Compound, Space group, System, measured, Theory, Remark, Result
Sr2MnO3, C2/c, -, -, PBE+U, -, formation energy -2.67 eV per atom
Al2S3, R-3c, +1% equibiaxial strain in (0001), "unstrained Al2S3 (α, P61): band gap 4.1 eV (300 K)", HSE06@PBE, -, computed smallest direct gap 3.740 eV
TaYO4, P21, strained +3.38% in shear between [001] and [010], "TaYO4 (phase not stated): optical gap 5.1 eV (undoped, absorption and luminescence spectra)", mBJ, -, computed band gap 4.53 eV
ZrSi4C3Ge2, P3m1, -, -, r2SCAN+rVV10, -, density of states within about 0.2 eV of the Fermi level 0.276 states/eV per atom
Sc2InN3, P-3m1, -, -, DFT-r2SCAN, -, computed band gap 1.43 eV
PdK2C2, P-3m1, lattice parameters set to Rb2PdC2 values, -, DFT-PBEsol, -, lowest optical phonon at the zone centre (negative if imaginary) 45.25 cm⁻¹
orthorhombic tridymite (SiO2), C2221, -, "SiO2 (amorphous): electron mass 0.5 m_e (film, tunnelling effective mass, thermally grown thin oxide, Fowler-Nordheim tunnelling)", MS2, -, electron effective mass 0.55 electron masses
AlGa2PAs2, I-4m2, -1.2% equibiaxial strain in (100), -, DFT-PBEsol, -, "hole mass (harmonic mean over directions) 0.193 m_e; energy relative to the unstrained cell 3.363 meV/atom; mean in-plane stress, positive in tension -1.980 GPa"
B2 MgAg, -, -, "density 6.013 g/cm³ (beta', single crystal, 350 K), a = 3.31 Å (β, cP2)", DFT-PBE, -, density 5.924 g/cm³; mean distance to the nearest neighbour 2.887 Å; lattice constant a 3.334 Å; mean distance from the Mg site to its 8 nearest neighbours 2.887 Å
ZnMnO2, Pmc21, -3% equibiaxial strain in (001), -, optB88-vdW, -, "largest spin moment on one atom 4.501 μB; energy relative to the unstrained cell 11.12 meV/atom; mean in-plane stress, positive in tension -4.612 GPa"
Al3P2As, P3m1, uniaxial strain ∥ [0001]: -0.75%, -, DFT-PBEsol, -, volume 21.2 Å³ per atom
AgHF2, R-3m, -, -, HSE06@PBE, -, computed smallest direct gap 3.538 eV
TlCl, F-43m, -, TlCl (Pm-3m): volume 29.68 Å³/atom (diffraction), DFT-PBEsol, -, volume 43.3 Å³ per atom
NiRu, P4/mmm, -, -, DFT (LDA), -, density of states within about 0.2 eV of the Fermi level 1.316 states/eV per atom; mean Fermi velocity 3.877 10⁵ m/s
GeSi2O6, C222, at p = 6 GPa, -, DFT-PBEsol, -, lattice constant a 5.069 Å; lattice constant b 8.793 Å; lattice constant c 5.633 Å; density 2.974 g/cm³; mean distance to the nearest neighbour 1.615 Å; shortest distance from Si to its first shell of neighbours 1.598 Å
SnCuAg2, P3m1, -, -, DFT (LDA), -, formation energy 0.23 eV per atom
Mo3VS4Se4, P3m1, "+1% biaxial strain in the (0001) plane, other dimensions held", -, PBE+D3(BJ), -, mean distance to the nearest neighbour 2.437 Å; shortest distance from Mo to its first shell of neighbours 2.410 Å; longest distance from Mo to its first shell of neighbours 2.531 Å
Al2FeCa3Si3, P63/mmc, -, -, DFT-PBE, -, lattice constant a 4.135 Å; lattice constant c 26.30 Å
AlTa2TiC2, P3m1, -, -, DFT-PBEsol, -, density of states within about 0.4 eV of the Fermi level 0.332 states/eV per atom
Mo3S5Te, -, 2D form, -, GFN1-xTB (tight binding), -, computed smallest direct gap 1.310 eV
MnRuO3, R3c, -, -, DFT-r2SCAN, doubtful, density of states within about 0.2 eV of the Fermi level 0.377 states/eV per atom; spin polarisation near the Fermi level 100 %; largest spin moment on one atom 3.358 μB
ScYLa2O6, Amm2, -, -, B3LYP, -, computed band gap 5.26 eV
CrO, P42/mmc, +1.6% equibiaxial strain in (001), -, DFT-r2SCAN, -, magnetic moment 0.00 μB per atom
MoC2, P6222, -, -, DFT (LDA), -, density of states within about 0.2 eV of the Fermi level 0.335 states/eV per atom
VTaO5, Pmn21, -, -, DFT (LDA), doubtful, electron effective mass 2.44 electron masses
AlB2-type HfB2, -, at p = 16 GPa, -, DFT-PBEsol, -, "density of states within about 0.2 eV of the Fermi level 0.094 states/eV per atom; Drude plasma energy (mean over directions) 4.917 eV; Drude plasma energy (in the basal plane) 5.013 eV; Drude plasma energy (along c) 4.718 eV; resistivity times mean free path, ρλ (mean over directions) 20.85 10⁻¹⁶ Ω m²; resistivity times mean free path, ρλ (in the basal plane) 20.06 10⁻¹⁶ Ω m²"
ordered TiS1.5Se0.5, P3m1, lattice parameters set to Mo2S3Se values, -, PBE+D3(BJ), -, density of states within about 0.2 eV of the Fermi level 0.370 states/eV per atom
SnGeS2Se2, -, "2D form, +1% uniaxial strain along the shortest lattice vector", -, WC, -, ionization energy 5.88 eV
γ′-Ni3Al, Pm-3m, -, "ordered moment 0.075 μB (cubic Cu3Au type (L1_2), for Ni, magnetisation)", DFT-PBE, -, density of states within about 0.2 eV of the Fermi level 0.875 states/eV per atom; mean Fermi velocity 2.408 10⁵ m/s; spin polarisation near the Fermi level -38.54 %; largest spin moment on one atom 0.251 μB
ZnMgSeTe, R3m, -, -, DFT-PBEsol, -, formation energy -0.78 eV per atom
ordered Hf0.5Zr0.5Ni3, P-6m2, "under uniaxial strain of +3% in the [11-20] direction, other dimensions fixed", -, DFT-PBEsol, -, density of states within about 0.2 eV of the Fermi level 0.279 states/eV per atom
Ti2N2O, Cc, -, -, DFT (LDA), -, computed smallest direct gap 1.386 eV